DFT results

| formula | symmetry | case | measured | theory | remark | result |
|---|---|---|---|---|---|---|
| B2 MnZn | No. 221 | - | - | WC | - | magnetization M 1.6 Bohr magnetons per atom |
| AlAuTe4Zn2 | No. 121 | same cell size and shape as AgZn2AlTe4 | - | DFT (PBEsol) | doubtful | ⟨ε_∞⟩ 10.82; orientationally averaged refractive index in the long-wavelength limit 3.290 |
| Al2CuNi | No. 187 | - | - | vdW-DF2 | - | D(E) averaged from about 0.2 eV below to about 0.2 eV above E_F 0.362 states/eV per atom; mean Fermi velocity ⟨v_F⟩ 6.198 10⁵ m/s |
| TlGeSbBr6 | P312 | - | - | DFT (PBEsol) | doubtful | electron band mass 0.38 m_0 |
| As2CaLi4 | No. 166 | - | - | PET-OMat-S+D3(BJ) (machine-learned potential) | - | lowest ω_opt(Γ) (< 0 if imaginary) 108.0 cm-1; lattice thermal conductivity at room temperature, averaged over x, y and z 3.603 W/m·K; lattice contribution to the thermal conductivity normal to the c axis at room temperature 4.016 W/m·K; κ_L,c(300 K) 2.779 W/m·K; lattice thermal conductivity (κ_xx + κ_yy + κ_zz)/3 at room temperature with one isotope per element 3.625 W/m·K |
| H3Nb2Se6Ta | No. 8 | - | - | r²SCAN+D3(BJ) | - | lowest ω_opt(Γ) (< 0 if imaginary) 125.8 cm-1 |
| AgIn2Sr | No. 160 | - | - | MS0 | - | D(E) averaged from about 0.2 eV below to about 0.2 eV above E_F 0.369 states/eV per atom; mean Fermi velocity ⟨v_F⟩ 7.616 10⁵ m/s |
| ordered Li2Sn0.5Si0.5S3 | No. 8 | - | - | HISS | - | volume 21 Å³/atom |
| InS4Sb | No. 10 | - | - | MACE-MPA-0+D3(BJ) (machine-learned potential) | doubtful: it relaxed to a cell whose proportions differ from the given one's by over 8% | B_0 43 GPa |
| Ag2CO3 | P21/m | at 5 GPa | Ag2CO3 (P21/m) at ambient pressure: volume 12.57 Å³/atom (diffraction) | HSE06 hybrid DFT | - | volume 12 Å³/atom |
| AlGa3In3P7 | No. 160 | - | - | r2SCAN meta-GGA | - | formation energy -0.5 eV atom⁻¹ |
| CaPtSiSn2 | No. 107 | - | - | MS1 | - | D(E) averaged from about 0.2 eV below to about 0.2 eV above E_F 0.250 states/eV per atom |
| Pt3S8Sn | No. 12 | - | - | optB88-vdW | - | theoretical direct gap E_g,dir 0.920 eV |
| BiFTe | No. 186 | - | - | DFT-LDA | - | volume 26 Å³/atom |
| CdCl6RhTl | No. 149 | under biaxial strain of -0.5% in the (10-10) plane | - | DFT-LDA | - | theoretical E_g 1.5 eV |
| LiIrSe2 | P-3m1 | - | - | DFT (PBEsol) | - | volume 18 Å³/atom |
| GaNaSTe | No. 164 | same cell size and shape as InGaSTe | - | DFT-LDA | - | D(E) averaged from about 0.2 eV below to about 0.2 eV above E_F 0.678 states/eV per atom |
| MgHfIrAl | F-43m | - | - | DFT (PBEsol) | - | elastic tensor component C44 103.5 GPa; VRH Poisson's ratio 0.335 |
| Cu5Si | No. 65 | - | - | HSE06 hybrid DFT | - | formation energy 0.0 eV atom⁻¹ |
| PbOsF6 | R-3 | - | - | MACE-MPA-0 (machine-learned potential) | - | B_0 11 GPa |
| BaBrSe | No. 71 | uniaxially strained by -4.5% along [010], zero transverse strain | - | DFT (PBEsol) | - | lowest ω_opt(Γ) (< 0 if imaginary) 35.60 cm-1; ⟨ε_∞⟩ 4.306; orientationally averaged refractive index in the long-wavelength limit 2.075 |
| KLiS | No. 129 | same cell size and shape as RbLiS | - | DFT (PBEsol) | - | electron band mass 0.33 m_0 |
| AcHLiP | No. 129 | - | - | HSE06 hybrid DFT | - | length of lattice vector a 4.128 angstrom; cell length c 8.580 angstrom; mass density 6.041 g cm⁻³; mean nearest-neighbour distance 2.575 angstrom |
| S2Sb2Se | No. 166 | under biaxial strain of -2.25% in the (0001) plane | - | HSE06+D3 | without LO-TO splitting | highest optical phonon frequency at Γ 311 cm-1 |
| Cs2SeI4 | I4/mmm | - | - | HISS | - | volume 53 Å³/atom |
| F6IRb | No. 166 | - | - | DFT-LDA | - | theoretical E_g 4.0 eV |
| Br2CoF2K2 | No. 12 | under biaxial strain of -1% in the (001) plane | - | HSE06 hybrid DFT | - | volume 23 Å³/atom |
| alpha-OPb | No. 129 | uniaxially strained by +3% along [001], zero transverse strain | - | rev-vdW-DF2 | doubtful: the pseudopotential, basis or grid may have caused an error | elastic strain energy 0.429 meV/atom; uniaxial stress (+ tensile, − compressive) 0.500 GPa |
| CSZr2 MAX phase | No. 194 | under biaxial strain of -3% in the (10-10) plane | unstrained CSZr2 (P63/mmc): volume 15.12 Å³/atom (diffraction) | DFT (PBEsol) | - | volume 14 Å³/atom |
| CSi | No. 187 | [0001] axis strained uniaxially by -3% | unstrained CSi (4H, P63mc): band gap 3.23 eV (300 K) | DFT-LDA | doubtful: the k-points may have missed a band edge, or a crossing of bands | theoretical E_g 1.3 eV |
| ScPdAg4 | F-43m | - | - | vdW-DF2 | - | D(E) averaged from about 0.2 eV below to about 0.2 eV above E_F 0.799 states/eV per atom |
| C2Hf3N | No. 164 | [0001], [1-100] shear strain component = +1.8% | - | r2SCAN meta-GGA | without LO-TO splitting | highest optical phonon frequency at Γ 663 cm-1 |